DFT results

Within LAK, β-GaCo ((111) in-plane biaxial strain of +1%) is found to have a volume of 12.2 Å³ per atom. In the lab, unstrained GaCo (Pm-3m) shows a volume of 11.98 Å³/atom (diffraction).

MgCd2Te3 [Cc] was studied in PET-OMat-S (machine-learned potential), where its volume equals 35.7 Å³ per atom.

B1 SrO was studied in r²SCAN+D3(BJ)-ATM, where its volume equals 17.0 Å³ per atom. As measured, it has a volume of 17.01 Å³/atom (diffraction).

Within HSE12s, MoP [P-6m2] is found to have a volume of 14.0 Å³ per atom. Measurements on it find a volume of 14.35 Å³/atom (diffraction).